{"formula": "Zn2Be8PoTe9", "sg": "Pm, #6", "xc": "r2SCAN+rVV10", "K0 [GPa]": 58}
{"formula": "Cs2Li2Ba2MgF10", "sg": "I4/mmm, #139", "xc": "r2SCAN+rVV10", "K0 [GPa]": 54}
{"formula": "RbLi6(BO3)2F", "sg": "Pnma, #62", "xc": "r2SCAN", "K0 [GPa]": 55}
{"formula": "NaHfO(AsO4)", "sg": "C2/c", "xc": "r2SCAN", "K0 [GPa]": 76}
{"formula": "KMg2V4Si8O24", "sg": "P2/m, #10", "xc": "r2SCAN", "K0 [GPa]": 67}
{"formula": "Mg2Zn", "sg": "Fddd, #70", "xc": "r2SCAN", "K0 [GPa]": 51}
{"formula": "CaLu2O4", "sg": "P4122", "xc": "r2SCAN", "K0 [GPa]": 138}
{"formula": "LaPrF6", "sg": "P321, #150", "xc": "r2SCAN+rVV10", "K0 [GPa]": 121}
{"formula": "Sr6Ru3O14", "sg": "P3, #143", "xc": "r2SCAN+rVV10", "K0 [GPa]": 55}
{"formula": "CuTaO3", "sg": "R-3c, #167", "xc": "r2SCAN+U+rVV10", "K0 [GPa]": 231}
{"formula": "Y7In3N2", "sg": "Cmmm, #65", "xc": "r2SCAN", "K0 [GPa]": 77}
{"formula": "AgZnSn2As4", "sg": "I-4, #82", "xc": "r2SCAN", "K0 [GPa]": 60}
{"formula": "RbZr5Ta2N8", "sg": "R-3m, #166", "xc": "r2SCAN", "K0 [GPa]": 214}
{"formula": "ThMo2O8", "sg": "P2_1/c, #14", "xc": "r2SCAN", "K0 [GPa]": 41}
{"formula": "Ge2Nb9S6", "sg": "P-62m, #189", "xc": "PBEsol", "K0 [GPa]": 123}
{"formula": "δ-SrSiO3", "lab value": "SrSiO3 (Pm-3m): bulk modulus = 211 GPa (diamond-anvil cell P-V data)", "xc": "r2SCAN", "K0 [GPa]": 74}
{"formula": "Cu5S3", "sg": "P6_3/mmc, #194", "xc": "PBEsol", "K0 [GPa]": 84}
{"formula": "TiVSbO6", "sg": "P4_2nm, #102", "xc": "r2SCAN+U", "K0 [GPa]": 222}
{"formula": "GaAl4Sb5", "sg": "Cmc21", "xc": "r2SCAN+rVV10", "K0 [GPa]": 57}
{"formula": "Ni5O2(OH)4F2", "sg": "P2/m, #10", "xc": "r2SCAN+U", "K0 [GPa]": 101}
{"formula": "ScHf2N", "sg": "P-3m1, #164", "xc": "r2SCAN", "K0 [GPa]": 133}
{"formula": "Zr8ZnAl5", "sg": "Cmmm, #65", "xc": "r2SCAN", "K0 [GPa]": 112}
{"formula": "KZr2BO2", "sg": "P-3m1, #164", "xc": "r2SCAN", "K0 [GPa]": 122}
{"formula": "Y12PdBi6Se5", "sg": "C2/m, #12", "xc": "r2SCAN", "K0 [GPa]": 66}
{"formula": "RhSnF7", "sg": "Pnna, #52", "xc": "r2SCAN", "K0 [GPa]": 50}
{"formula": "(As4SeS2)(As4S3)2", "sg": "P-1, #2", "xc": "r2SCAN+rVV10", "K0 [GPa]": 11}
{"formula": "Zr5Al3C", "sg": "P6_3/mcm, #193", "xc": "r2SCAN", "K0 [GPa]": 109}
{"formula": "TiCoGa5", "sg": "P4/mbm, #127", "xc": "r2SCAN", "K0 [GPa]": 106}
{"formula": "MgRe2N4", "sg": "P-3m1", "xc": "r2SCAN", "K0 [GPa]": 129}
{"formula": "BeSnF4", "sg": "Pnma, #62", "xc": "r2SCAN+rVV10", "K0 [GPa]": 22}
{"formula": "Li11Ti24N36", "sg": "Cmmm", "xc": "r2SCAN", "K0 [GPa]": 216}
{"formula": "Cs2Ba4Sc20Hf2Ge6N17", "sg": "I4/mmm, #139", "xc": "r2SCAN", "K0 [GPa]": 53}